We ran r2SCAN+U on LiMnO2 in Pnma and found that its largest atomic magnetic moment is 3.30 Bohr magnetons, its J_s is 0.00 T and its energy change from FM to the most stable non-FM ordering is -47 meV per magnetic atom. Experiment gives LiMnO2 (Pmmn) an ordered moment of 3.69 μB (for Mn, at 11 K, by neutron diffraction, on a powder). We ran r2SCAN meta-GGA on Co2ZnSi in Fm-3m and found that its largest atomic magnetic moment is 0.63 Bohr magnetons, its J_s is 0.00 T, its magnitude of the spin polarization at the Fermi level is 0.0 % and its energy change from FM to the most stable non-FM ordering is -30 meV per magnetic atom.